DFT results

W2IrPt (Pmm2) / vdW-DF-cx / formation energy from the elements -0.30 eV per atom
NiAs-type BaO (P63/mmc) / r2SCAN / average volume per atom 20.5 Å^3/atom
TiIrZnAl (F-43m), -3% [111] uniaxial strain, lateral dimensions fixed / LDA / theoretical band-gap energy 0.25 eV
C15 NbCr2 (Fd-3m), +1.5% biaxial strain in the (001) plane, other dimensions held / HSE06 / electronic DOS in a window of about ±0.2 eV centered on the Fermi energy 0.580 states/eV per atom / strain energy 9.939 meV per atom / mean in-plane stress σ∥ (positive = tensile) 7.407 GPa
MgLaAg2Zn2 (P-3m1) / r2SCAN (remark: without LO-TO splitting) / highest Γ-point phonon frequency 207 cm⁻¹
AgCdI3 (C2/m) / PET-OMAD-S (machine-learned potential) / average volume per atom 34.4 Å^3/atom
Cu2SnTe3 (Imm2), +0.8% biaxial strain in the (001) plane / r2SCAN / electronic DOS in a window of about ±0.2 eV centered on the Fermi energy 0.097 states/eV per atom / strain energy 0.724 meV per atom / mean in-plane stress σ∥ (positive = tensile) 0.497 GPa
Ag2AuIn (P4/mmm) / HISS / C13 83.39 GPa / C33 114.9 GPa / C44 35.88 GPa / VRH Poisson's ratio 0.413
Pt3Pd6Tl2Cd (C2/m) / optB88-vdW / electronic DOS in a window of about ±0.4 eV centered on the Fermi energy 0.811 states/eV per atom
Sc3AuIn2 (P4/mmm) / PET-OMat-S (machine-learned potential) (remark: without LO-TO splitting) / highest Γ-point phonon frequency 212 cm⁻¹
SrPtAl2 (R3m) / BEEF-vdW / theoretical band-gap energy 0.00 eV
Mg3Y6Al2In (Immm), +1.5% shear strain between [010] and [001] / r2SCAN / average nearest-neighbor distance ⟨dNN⟩ 3.169 Å / minimum first-shell distance around Mg 3.162 Å / maximum distance from Mg to its first-shell neighbors 3.256 Å
rhombohedral Ba2BiSbO6, (0001)-plane biaxial strain: +1% / r2SCAN / unit-cell parameter a 6.141 Å / cell length c 14.60 Å / ρ_calc 7.330 g/cm^3 / average nearest-neighbor distance ⟨dNN⟩ 2.195 Å / out-of-plane strain normal to (0001) -0.913 % [measured: unstrained Ba2BiSbO6 (R-3): a = 6.059, c = 14.781 Å (diffraction)]
InGa2AlAs4 (I-42m) / BEEF-vdW / formation energy from the elements -0.34 eV per atom
Pb2SeTe (Pmm2), +2.4% [010] uniaxial strain, lateral dimensions fixed / HISS / theoretical min. direct gap 0.920 eV / strain energy 6.102 meV per atom / uniaxial stress (tension positive) 2.395 GPa [measured: unstrained PbSe0.5Te0.5 (alloy, Fm-3m): band gap = 0.3 eV (300 K, optical gap)]
Sr2ZnO3 (Pnma), -1% biaxial strain in the (100) plane / r2SCAN / strain energy 1.470 meV per atom / mean in-plane stress σ∥ (positive = tensile) -1.637 GPa
Rh3PdPt2O6 (C2/m) / mBEEF (remark: doubtful: it includes the strain energy of another functional's geometry) / mixing energy relative to RhPdO2 and RhPtO2 in the R-3m structure 2.950 meV per atom
CsCuSe (Cmcm) / MACE-MPA-0+D3(BJ) (machine-learned potential) / average volume per atom 35.4 Å^3/atom
Ca2SeH2 (I4/mmm) / PBEsol / hole conductivity effective mass (directional harmonic mean) 0.682 m0 / Hill shear modulus 29.89 GPa / VRH-averaged elastic modulus E 75.28 GPa / C11 130.1 GPa / C12 12.63 GPa
Sb2S2Se (R-3m) / ωB97X / theoretical band-gap energy 5.40 eV [measured: Sb2S2Se (alloy, Pnma): band gap = 1.42 eV (film, optical transmission)]
HfTe4 (P4/mcc) / LDA / electronic DOS in a window of about ±0.2 eV centered on the Fermi energy 0.280 states/eV per atom
Ba2IrZnN (P4/mmm), +2% uniaxial strain along [110], other dimensions held / r2SCAN / frequency of the lowest Γ-point optical mode (negative values denote imaginary frequencies) 32.46 cm⁻¹
InGa4P5 (I-4m2) / r2SCAN+SOC / formation energy from the elements -0.48 eV per atom
NaZnSeH (R-3m), (11-20)-plane biaxial strain: -0.75% / vdW-DF3-opt2 / theoretical min. direct gap 1.991 eV
In2Ga2P3Bi (R3m) / PET-OMAD-S (machine-learned potential) / average volume per atom 25.4 Å^3/atom
MgCd2Hg2Te5 (R3m), +2% biaxial strain in the (0001) plane / PBEsol / frequency of the lowest Γ-point optical mode (negative values denote imaginary frequencies) 16.90 cm⁻¹
Pd2In (Fd-3m) / optB88-vdW / formation energy from the elements -0.18 eV per atom [measured: Pd2In (Pnma): formation enthalpy = -181.2 kJ/mol (powder, 320 K, liquid-tin solution calorimetry)]
Pd3AuZn4 (P4/mmm) / LDA+SOC / electronic DOS in a window of about ±0.2 eV centered on the Fermi energy 0.259 states/eV per atom
LiSbS (C2/m), at 3 GPa / r2SCAN / frequency of the lowest Γ-point optical mode (negative values denote imaginary frequencies) 66.79 cm⁻¹
Sc2ZrN3 (P-3m1) / HSE06 / electronic DOS in a window of about ±0.2 eV centered on the Fermi energy 0.140 states/eV per atom
YAgSSe (R-3m) / HSE06 (remark: doubtful: it includes the strain energy of another functional's geometry) / formation energy from the elements -1.46 eV per atom
pyrochlore lutetium titanate, (001)-plane biaxial strain: +1% / HSE06+BSE / n at 589 nm including e–h interaction 2.438